Simulation summary

At the DD-r2SCANH with spin-orbit coupling level, CsCuTeS3 (P213) shows a calculated energy gap of 3.2 eV. As measured, CsCuTeS3 (cubic) has a band gap of 2.15 eV.

At the DD-r2SCANH with spin-orbit coupling level, Cs2PbCl2F2 (I4/mmm) shows a calculated energy gap of 5.2 eV.

At the HSE06 level, Li3B3Te2O12 (Ia-3d) shows a calculated energy gap of 5.2 eV.

At the HSE06 level, Rb3LiBr4 (P4/nmm) shows a calculated energy gap of 4.8 eV.

At the HSE06 level, Rb8In27Sb19 (No. 160) shows a calculated energy gap of 0.5 eV.

At the r2SCAN+U level, Fe4WO9 (No. 2) shows a calculated energy gap of 1.8 eV.

At the DD-RSH-CAM with spin-orbit coupling level, ZnGeN2 (zinc germanium nitride) (No. 115) shows a calculated energy gap of 3.0 eV. When ZnGeN2 (Pna21) is measured, the band gap is 3.2 eV (powder, diffuse reflectance at room temperature).

According to r2SCAN+rVV10, Al5SbTe2 (No. 121) has a calculated energy gap of 0.6 eV.

According to DD-r2SCANH with spin-orbit coupling, ThMo2O8 (thorium molybdate) (No. 164) has a calculated energy gap of 6.4 eV.

At the HSE06 level, Na2Cr3Hf4Si3O24 (No. 1) shows a calculated energy gap of 2.3 eV.

At the HSE06 level, CdIn6As4Se4 (No. 216) shows a calculated energy gap of 0.7 eV.

According to HSE06, La6MoO12 (No. 148) has a calculated energy gap of 3.9 eV.

According to HSE06+D3, InGaAl3BiSb4 (R3m) has a calculated energy gap of 0.8 eV.

At the r2SCANh level, Ca3Sb2 (calcium antimonide) (No. 164) shows a calculated energy gap of 1.7 eV.

According to r2SCAN+U, GdFeO3 (gadolinium orthoferrite) (No. 161) has a calculated energy gap of 2.9 eV. Experimentally, GdFeO3 (Pnma) has a band gap of 2.18 eV (powder, UV-vis diffuse reflectance).

According to r2SCAN, KTP-type TlTiO(AsO4) has a calculated energy gap of 3.2 eV.

At the r2SCAN level, W2Si3 (I4/mmm) shows a calculated energy gap of 0.0 eV.

According to r2SCAN, Lu2MgTiO6 (No. 14) has a calculated energy gap of 3.8 eV.

At the HSE06 level, Bi2O3 (Ia-3) shows a calculated energy gap of 2.7 eV. As measured, Bi2O3 (phase not stated) has a band gap of 2.8 eV (n-type electrode).

At the DD-r2SCANH with spin-orbit coupling level, ZnGaRhO4 (Imma) shows a calculated energy gap of 3.7 eV.

According to HSEsol, MgCd3Si4P8 (No. 5) has a calculated energy gap of 1.9 eV.

According to HSE06, Sr2Si5N8 (No. 9) has a calculated energy gap of 4.5 eV. Measurements on Sr2Si5N8 (Pmn21) find an optical gap of 4.4 eV (approximate, reflection spectrum).

At the HSE06 level, MgWC2 (No. 194) (NM calculation) shows a calculated energy gap of 0.0 eV.

At the HSE06 level, Mg3ZnPo4 (No. 215) shows a calculated energy gap of 1.5 eV.

According to GW (G₀W₀@r2SCAN), KTP-type potassium germanyl phosphate has a calculated energy gap of 7.0 eV.

According to HSE06, BaB2C8 (No. 15) has a calculated energy gap of 0.5 eV.

According to DD-r2SCANH with spin-orbit coupling, Cs3KHf2O6 (No. 40) has a calculated energy gap of 6.9 eV.

At the r2SCAN level, Zn2Sb3As (No. 76) shows a calculated energy gap of 0.5 eV.

According to r2SCAN, ErNiZnSi2 (No. 129) (remark: 4f levels left out) has a calculated energy gap of 0.0 eV.

At the HSE06 level, CoZnGa2 (No. 136) shows a calculated energy gap of 0.0 eV.

At the DD-RSH-CAM with spin-orbit coupling level, SrCaTa3NbSi8O28 (No. 1) shows a calculated energy gap of 7.4 eV.

At the HSE06 level, Ta3O7F (No. 65) shows a calculated energy gap of 3.8 eV.